| Crystal | Space group | Theory | Volume [Å³/atom] | experiment |
|---|---|---|---|---|
| Pd7Ag2 | P-31m | DFT-r2SCAN | 15.4 | - |
| LaCo2 | P6/mmm | DFT-PBEsol | 18.3 | - |
| BaAuGa2 | Cmcm | DFT-r2SCAN | 24.8 | - |
| Ca4N2BrI | R-3m | PET-MAD-S 1.6 (machine-learned potential) | 21.6 | - |
| Sc2Zr2O7 | C2/m | SevenNet-0 (machine-learned potential) | 15.2 | - |
| Nb4W2SiGe3 | Amm2 | MACE-MPA-0 (machine-learned potential) | 15.8 | - |
| Te4O4Se3S | Cm | MACE-MPA-0+D3(BJ) (machine-learned potential) | 21.0 | - |
| perovskite calcium iridate | - | DFT-PBEsol | 11.2 | CaIrO3 (Cmcm): volume = 11.29 Å³/atom (2 K, diffraction) |